Simulation summary

crystal	symmetry	method	result	experiment
BiS3Sc	R3c, No. 161	DFT-HSE06	calculated band-gap energy 2.44 eV	-
Ag5Ga	C2/m, No. 12	phonons alone in r2SCAN, at 300 K	r2SCAN electron mean free path at room temperature, including any spin-orbit correction 14.8 nm; resistivity due to phonon scattering at room temperature, calculated with the r2SCAN functional and any correction for spin-orbit interaction 7.19 uOhm cm	-
MgSe3Zn2	Cc, No. 9	r2SCAN+rVV10	r2SCAN-BTE κl ∥ a at room temperature 12.05 W/m·K; r2SCAN lattice thermal conductivity κL in the b direction at room temperature from the phonon Boltzmann equation 10.80 W/m·K; c-axis phonon thermal conductivity κph at room temperature (Boltzmann transport equation, r²SCAN meta-GGA) 11.89 W/m·K; thermal-conductivity-weighted median phonon mean free path at room temperature from r2SCAN BTE calculations 167.1 nm; isotropic average of the lattice thermal conductivity tensor at room temperature without isotopic disorder (phonon Boltzmann equation, r2SCAN meta-GGA) 11.90 W/m·K; Γ_4ph/Γ_total of heat-carrying phonons at room temperature (r2SCAN, BTE) 14.4 %	MgSe3Zn2 (alloy, P63mc): thermal conductivity 2.287 W/(m K) (295 K, photopyroelectric calorimetry)
Ga3LaSr	Cmcm, No. 63	DFT-r2SCAN	bulk modulus K 50 GPa	-